DFT results

r²SCAN+rVV10 run on GaZn2AgSe4 [I-42m] finished: ΔHf = -0.7 eV/atom
Ziman's formula (on r²SCAN's electron-phonon coupling, with PBEsol's spin-orbit correction) run on SnTi2C MAX phase [P6_3/mmc] finished: (1/ρ)(dρ/dT) of the phonon-limited resistivity at 300 K in r2SCAN with any SOC correction = 0.419 % per K
r2SCAN run on Mg3Hg2Se5 [C2] finished: total magnetic moment per atom = 0.0 μB per atom
r²SCANh, of the electrons alone, at long wavelengths run on TiZr3O8 [I-42m] finished: Δn = 0.127, refractive index (RI) = 2.229
HSE06 run on delafossite CuLaO2 finished: lattice contribution to the a-axis thermal conductivity at 300 K (HSE06 + BTE) = 14.33 W/m·K, lattice thermal conductivity κb at 300 K from HSE06 BTE calculations = 14.33 W/m·K, HSE06 κph(300 K) along the crystallographic c axis from the Peierls–Boltzmann equation = 24.28 W/m·K, phonon mean free path at which the normalized cumulative κL reaches 0.5 (BTE with HSE06, T = 300 K) = 170.2 nm, average isotopically pure lattice thermal conductivity at 300 K (BTE, HSE06) = 17.72 W/m·K, proportion of heat-carrying phonon scattering due to 4-phonon interactions at 300 K (Peierls-Boltzmann equation, HSE06 hybrid functional) = 11.6 %
PBEsol run on Th3Hg2C [Pmmn] finished: ΔHf = -0.4 eV/atom
r2SCAN run on GaZnLa3Ge4 [Cm] finished: electrical resistivity of a square nanowire 8 nm wide at 300 K (r2SCAN, with any SOC correction) = 91.5 uOhm cm, Drude transport lifetime τtr at T = 300 K = 18.4 fs, r2SCAN Ziman electron-phonon resistivity at 77 K, SOC-corrected where applicable = 11.18 uOhm cm, ħω_p (r²SCAN) = 2.11 eV, (1/ρ)(dρ/dT) of the phonon-limited resistivity at 300 K in r2SCAN with any SOC correction = 0.351 % per K, r2SCAN electrical resistivity anisotropy ratio (max/min, including any SOC correction) = 2.13
r2SCAN run on NbZr3C4 [Pm-3m] finished: spin polarization of the current (negative for minority spin) = 0.00 %, minimum plasma frequency over all directions = 4.85 eV, largest principal value of the plasma frequency tensor = 4.85 eV, ρλ figure of merit = 15.4 10⁻¹⁶ Ω m², ρ × λ (best axis) = 15.4 10⁻¹⁶ Ω m², (ρλ)_max (worst axis) = 15.4 10⁻¹⁶ Ω m²
Boltzmann equation in r²SCAN, with Ag's mass set to 197 run on AgLaCa2F8 [I4/mmm], temperature: 300, mass of: Ag, mass: 197.0 finished: coherence fraction κC/(κP + κC) at 300 K from r2SCAN BTE calculations with one element's mass modified = 19.00 %, relative weight of four-phonon processes in the scattering of heat-conducting phonons at 300 K after changing the mass of one atomic species (r2SCAN Boltzmann transport) = 12.0 %, phonon MFP at 50% κL accumulation at 300 K from the r2SCAN BTE with the atomic mass of one element modified = 14.7 nm, κL along a at 300 K (BTE, r2SCAN, one element's mass modified) = 2.47 W/m·K, b-axis lattice thermal conductivity at 300 K (BTE, r2SCAN) with the atomic mass of one element changed = 2.47 W/m·K, κL along c at 300 K (r2SCAN BTE, mass of one atomic species changed) = 2.35 W/m·K
Boltzmann equation in the hybrid HSE06, with Y's mass set to 45 run on BaYCuS3 [Cmcm], temperature: 300, mass of: Y, mass: 45.0 finished: κC/(κP + κC) at T = 300 K (phonon BTE, HSE06, mass substitution on one element) = 7.51 %, proportion of heat-carrying phonon scattering due to 4-phonon interactions at 300 K (Peierls-Boltzmann equation, HSE06 hybrid functional, one element assigned a different mass) = 10.3 %, phonon mean free path at 50% cumulative lattice thermal conductivity at 300 K (BTE, HSE06, one element's mass changed) = 13.1 nm, κL along a at 300 K (HSE06 BTE, one element's mass changed) = 3.33 W/m·K, HSE06 phonon thermal conductivity in the b direction at 300 K from Boltzmann transport theory with one element's mass artificially altered = 1.72 W/m·K, κ_lat,c (300 K, BTE, HSE06, mass substitution on one element) = 1.90 W/m·K
r²SCAN+U run on double perovskite WNiBa2O6 finished: calculated direct band gap = 3.70 eV, calculated band gap including spin-orbit coupling = 3.57 eV [experiment: band gap = 3.2 eV (powder, UV-visible diffuse reflectance)]
r2SCAN run on CuScSnS3 [Pnma], (001) surface finished: surface energy per unit area = 0.2 J m-2
r2SCAN run on NaCl-type TmN finished: ν of the most intense IR absorption = 197 cm⁻¹, IIR of the most intense line = 4200 km/mol per formula unit, total IR intensity per unit volume = 153.53 km/mol per Å³, IR intensity ratio I_max/ΣI = 100 %, ω_max(Γ) without LO-TO splitting = 197 cm⁻¹
HSE06 run on Au2BaS2 [I4_1/amd] finished: calculated band gap = 2.6 eV [experiment: optical gap = 2.49 eV (at an unstated temperature)]
r2SCAN run on 1T'-TaTe2 finished: spin polarization of the current (negative for minority spin) = 0.00 %, minimum plasma frequency over all directions = 1.45 eV, largest principal value of the plasma frequency tensor = 3.53 eV, ρλ figure of merit = 38.1 10⁻¹⁶ Ω m², ρ × λ (best axis) = 18.4 10⁻¹⁶ Ω m², (ρλ)_max (worst axis) = 84.1 10⁻¹⁶ Ω m²
anisotropic Eliashberg theory in r²SCAN run on Ti5Sc3N8 [R-3m] finished: Tc (anisotropic Eliashberg, r2SCAN, any SOC correction included) = 4.4 K
r2SCAN run on WLu2O6(101) surface [P2_12_12_1] finished: surface energy per unit area = 1.1 J m-2
r2SCAN run on Ta2AlO6(010) surface [P2_1/c] finished: surface energy per unit area = 1.2 J m-2
r²SCAN+rVV10, from the optical spectrum run on WTa4 [I4/m] finished: free-carrier plasma energy = 6.67 eV
Ziman's formula (on r²SCAN's electron-phonon coupling, with PBEsol's spin-orbit correction) run on Rh5Pt2 [I4/mmm] finished: (1/ρ)(dρ/dT) of the phonon-limited resistivity at 300 K in r2SCAN with any SOC correction = 0.365 % per K
r2SCAN run on NiCo3 [Pm-3m] finished: total magnetic moment per atom = 1.6 μB per atom
r2SCAN run on In2Ag2Te3Se [C2] finished: modulus of rigidity = 14 GPa, Young's modulus (Y) = 38 GPa
HSE06 run on YScO2(O2) [P21/m] finished: ΔHf = -3.0 eV/atom
Boltzmann equation in r²SCAN run on hexagonal ZnTe [P6_3mc] finished: wave-like tunneling fraction of the lattice thermal conductivity at 300 K from the Boltzmann transport equation with r2SCAN = 0.27 %, κph anisotropy ratio (max/min, 300 K, r2SCAN-BTE) = 1.03, lattice contribution to the thermal conductivity along the least conducting axis at 300 K, calculated by solving the BTE with the r²SCAN functional = 15.67 W/m·K, average frequency-normalised phonon linewidth at 300 K (Boltzmann transport, r2SCAN) = 0.96 %, r2SCAN direction-averaged lattice thermal conductivity κL at 300 K = 15.85 W/m·K [experiment: ZnTe (F-43m): thermal conductivity = 0.18 W/(cm K) (300 K, lattice part)]